Simulation summary

Sc$_4$RhAu$_2$Ga (R$\bar{3}$m, No. 166) by GGA-PBEsol -> volume 18 Å³/atom
Sc$_8$In$_2$AlGa (Imm2, No. 44), +3% biaxial strain in the (100) plane by r²SCAN -> volume 23 Å³/atom
ZrTiSe$_2$Te$_2$ (P3m1, No. 156), at 4.5 GPa by r²SCAN+D3(BJ) -> volume 24 Å³/atom
CsInTlBi (R3m) by r²SCAN -> volume 42 Å³/atom
Ba$_3$SrCu$_2$O$_6$ (C2, No. 5) by GGA-PBEsol -> volume 16 Å³/atom
HfPtAu7 (Imm2) by r²SCAN+SOC -> volume 17 Å³/atom
BaSeP$_2$O$_8$ (C2/m, No. 12), -4.5% biaxial strain in the (001) plane by MACE-MPA-0 (machine-learned potential) -> volume 14 Å³/atom
Ca$_2$Cu$_3$As (R$\bar{3}$m, No. 166) by r²SCAN -> volume 18 Å³/atom
D022 VPt$_3$, no spin by GGA-PBEsol -> volume 14 Å³/atom; vs expt.: VPt3 (I4/mmm): volume = 14.36 Å³/atom (diffraction)
Hf$_2$ZrSiO$_8$ (P$\bar{4}$2m, No. 111) by LDA -> volume 10 Å³/atom
SrAuBi (P4/nmm, No. 129) by r²SCAN -> volume 30 Å³/atom; vs expt.: SrAuBi (P63/mmc): volume = 28.80 Å³/atom (diffraction)
C10H6Br2N2O4 (P-1) by HSE06+D3 -> volume 13 Å³/atom
PdGeS$_2$Se (C2/m, No. 12), +1.5% biaxial strain in the (010) plane by r²SCAN+rVV10 -> volume 23 Å³/atom
SnGeSi$_4$C$_4$ (Cm, No. 8), at 3 GPa by GGA-PBEsol -> volume 13 Å³/atom
YLuCl$_2$Br$_4$ (C2, No. 5), +0.75% biaxial strain in the (001) plane by PET-MAD-S 1.6+D3(BJ) (machine-learned potential) -> volume 33 Å³/atom
CoNi$_2$Ag$_3$Sn$_6$ (Pm, No. 6) by r²SCAN -> volume 20 Å³/atom
CaAg2PbSSe3 (P1), at 1 GPa by GGA-PBEsol -> volume 24 Å³/atom
Y$_4$N$_2$STe$_2$ (C2/m, No. 12), +0.8% uniaxial strain along [001] by r²SCAN -> volume 24 Å³/atom
Al4B2N2As3P (P1), at 5 GPa by GGA-PBEsol -> volume 14 Å³/atom
eta-AuSn$_4$ (Ccce, No. 68) by SevenNet-l3i5 (machine-learned potential) -> volume 26 Å³/atom; vs expt.: AuSn4 (Aea2): volume = 24.84 Å³/atom (diffraction)
ordered HfTe$_{0.25}$Se$_{0.75}$ (Cc, No. 9), Cc order with 38% unlike pairs by r²SCAN -> volume 20 Å³/atom
HfTa4Fe (C2/m) by r²SCAN -> volume 17 Å³/atom
Mg4HgSe5 (R-3m) by r²SCAN -> volume 21 Å³/atom
Fe$_6$CGe$_2$ (P$\bar{6}$2m, No. 189) by MACE-MPA-0 (machine-learned potential) -> volume 11 Å³/atom